DFT results

crystal, space group, system, experiment, functional, remark, result
TiS2, R3m, "two-dimensional structure, 2L", -, r²SCAN+D3(BJ), doubtful, electron affinity 6.0 eV
ScMnGe, P4/nmm, "(100) surface, 9.5 Å film", -, DFT (PBEsol), -, DOS within ~0.2 eV of EF 0.856 states/eV per atom; electron spin polarization in an energy window around EF -21.09 %; maximum atom-resolved spin moment 2.693 μB
MoWTa, I4mm, "(110) facet, t_film = 13.5 Å", -, r2SCAN meta-GGA, -, nearest-neighbor distance averaged over all atoms 2.697 angstrom; height difference between the highest and lowest nuclei in the film 11.23 angstrom; minimum atomic pair distance r_min 2.624 angstrom
LuCuAs2, P4/nmm, "(100) surface, 9.5 Å film", -, rev-vdW-DF2, -, DOS within ~0.2 eV of EF 0.338 states/eV per atom
VMgO3, Cmcm, -, -, TM, -, theoretical E_gap 1.6 eV
Sn3Ba2O8, C2/m, "(110) facet, t_film = 11.4 Å", -, HSE12, -, theoretical minimum vertical band gap 4.147 eV
ordered Mg0.125Zn0.875S0.5Se0.5, P1, "neutral vacancy on the selenium sublattice (site 2 of 4), 32-atom host supercell, chemical potentials taken from the elemental phases", -, DFT-LDA, doubtful: it includes the strain energy of another functional's geometry, formation energy 3.6 eV
Pd8GaGe2, Immm, -, -, r²SCAN+rVV10, -, DOS within ~0.4 eV of EF 0.328 states/eV per atom
V2Sr2O7, C2/m, -, "V2Sr2O7 (P-1): band gap = 2.97 eV (powder, UV-visible absorption edge)", HISS+SOC, -, theoretical minimum vertical band gap 5.932 eV
Ga3PdNi4, P4/mmm, -, -, r2SCAN meta-GGA, -, cell volume per atom 12 Å³ per atom
V2AuS4, Imm2, "(110) surface, 12.3 Å film", -, rMS-RPBEl, -, ionization potential (IP) 4.6 eV
MoIr2Co, I4/mmm, -, -, r2SCAN meta-GGA, -, DOS within ~0.2 eV of EF 0.535 states/eV per atom; average electron speed at the Fermi level 4.997 10⁵ m/s; electron spin polarization in an energy window around EF -8.62 %; maximum atom-resolved spin moment 1.782 μB
BiSc3S6, P21/m, "(010) facet, t_film = 5.6 Å", -, HSE06 hybrid DFT, -, theoretical E_gap 2.6 eV
HgPd5Se, P4/mmm, "neutral vacancy on the palladium sublattice (12-fold site), 28 atoms/cell", -, r2SCAN meta-GGA, -, mean outward displacement of first-shell atoms from the defect site -0.020 angstrom; largest host-atom relaxation distance 0.088 angstrom
BaScAuTe3, Cmcm, -, -, DFT (PBEsol), -, Voigt–Reuss–Hill shear modulus 19.97 GPa; E_Hill 52.03 GPa; Hill-averaged Poisson ratio 0.303; vL (polycrystal) 3.119 km/s; S-wave velocity of the polycrystalline material 1.659 km/s
AgPdLa2Ge2, P-6m2, "(11-20) facet, t_film = 8.8 Å", -, HISS, -, E_vac − EF 4.0 eV
RuMo4Nb5, P4/mmm, "(101) facet, t_film = 12.5 Å", -, r2SCAN meta-GGA, -, theoretical E_gap 0.0 eV
Ca2SCl2, R-3m, -, -, r²SCAN+D4, -, conduction-band effective mass 0.83 m_0
Zr6C2N3O, C2/m, -, -, HSE06 hybrid DFT, -, DOS within ~0.4 eV of EF 0.218 states/eV per atom; mixing energy relative to Zr6C5O and Zr6N5O in the C2/m structure -40.44 meV per atom
beta-RuP4, -, -, -, r2SCAN meta-GGA, -, median energy of optical excitations 4.331 eV
Y4BS3, Cmmm, -, -, DFT (PBEsol), -, cell volume per atom 20 Å³ per atom
Co4TaHf2Ge2Si2, Imm2, -, -, r2SCAN meta-GGA, -, mean Hf–neighbor distance (6 nearest neighbors) 2.714 angstrom
AuNiY, P21/c, -, -, HSE06 hybrid DFT, doubtful: it includes the strain energy of another functional's geometry, formation energy per atom -0.6 eV atom⁻¹
LiAg3Ru2O6, C2/m, "(010) surface, 13.3 Å film", -, DFT (PBEsol), doubtful: the cell isn't fully relaxed, surface energy γ 1.4 J m-2